DFT results

| formula | symmetry | system | method | average volume per atom [Å³ per atom] | measured |
|---|---|---|---|---|---|
| trigonal NbV3CN3 | #156 | - | PET-OMat-S (machine-learned potential) | 9.4 | - |
| trigonal ZrNb3Al2C2 | #156 | - | DFT (PBEsol) | 14.9 | - |
| cubic PtAg3 | #221 | under 8 GPa | EAM (force field) | 15.2 | - |
| orthorhombic TiGa | #62 | - | DFT-LDA | 14.9 | - |
| rhombohedral RbKBaSnI6 | #146 | - | SCAN0 | 49.6 | - |
| SO2 | Aea2 | - | BEEF-vdW | 20.7 | volume 18.45 Å³/atom (143 K, diffraction) |
| CdHg4Se4Te | I-4m2 | - | DFT (PBEsol) | 29.8 | - |
| NaLuO2 | P63/mmc | at 2 GPa | PET-MAD-S 1.6 (machine-learned potential) | 12.9 | - |
| B19 TiPd | - | -1.2% isotropic strain within the (100) plane | r2SCAN meta-GGA | 15.3 | unstrained TiPd (Pm-3m): volume 16.08 Å³/atom (diffraction) |
| K2NiF4-type Rb2ZnF4 | #139 | - | r2SCAN meta-GGA | 16.7 | - |
| BaMg2O3 | Immm | -0.75% biaxial strain in the (010) plane | rigid-ion Morse (force field) | 13.2 | - |
| Sn6SiS2O6 | R3m | - | r2SCAN+rVV10 | 20.7 | - |
| rhombohedral Al6GaN3As4 | #160 | - | DFT (PBEsol) | 17.0 | - |
| rhombohedral CsNa2LaCl6 | #146 | - | r2SCAN meta-GGA | 30.7 | - |
| V3Re5 | P4/mmm | - | HSE06 hybrid DFT | 13.9 | - |
| trigonal Ge4S5Te3 | #156 | - | rVV10 | 23.8 | - |